Simulation summary

[DFT (PBEsol)] Cu₂Al₂TeSeS₂ (P1): cell volume per atom = 20.9 Å^3/atom
[GAM] Y4HfC5 (I4/m): cell volume per atom = 15.6 Å^3/atom
[PET-MAD-S 1.6 (machine-learned potential)] Ag₂SnS₂Se (Cmc2₁): cell volume per atom = 25.6 Å^3/atom
[DFT (PBEsol)] Ti₄Ta₂MoWAl₁₆ (Pm) (remark: doubtful: the cells may differ in a second way, such as a distortion that only some of them made, so their differences needn't come from the stated change): cell volume per atom = 15.5 Å^3/atom
[r2SCAN meta-GGA] TiTcCoSn (F4̄3m): cell volume per atom = 14.8 Å^3/atom
[DFT (PBEsol)] Cr₂As (P4/nmm) (remark: doubtful): cell volume per atom = 12.7 Å^3/atom [experiment: volume 13.64 Å³/atom (diffraction)]
[r2SCAN+rVV10] CsCoF3 (P63/mmc): cell volume per atom = 17.4 Å^3/atom [experiment: CsCoF3 (R-3m): volume 16.69 Å³/atom (diffraction)]
[DFT (PBEsol)] PtSn₄ (Ccce): cell volume per atom = 23.4 Å^3/atom [experiment: volume 23.39 Å³/atom (diffraction)]
[r2SCAN meta-GGA] RhPt₅Pd₄ (P4/mmm): cell volume per atom = 15.0 Å^3/atom
[MEAM (force field)] Ti2Al (P63/mmc): cell volume per atom = 17.3 Å^3/atom
[PET-OMat-S (machine-learned potential)] Ta₃Ir₃RuAl (I4/mmm): cell volume per atom = 15.5 Å^3/atom
[PET-OMat-S (machine-learned potential)] YFeF₆ (Fm3̄m): cell volume per atom = 17.7 Å^3/atom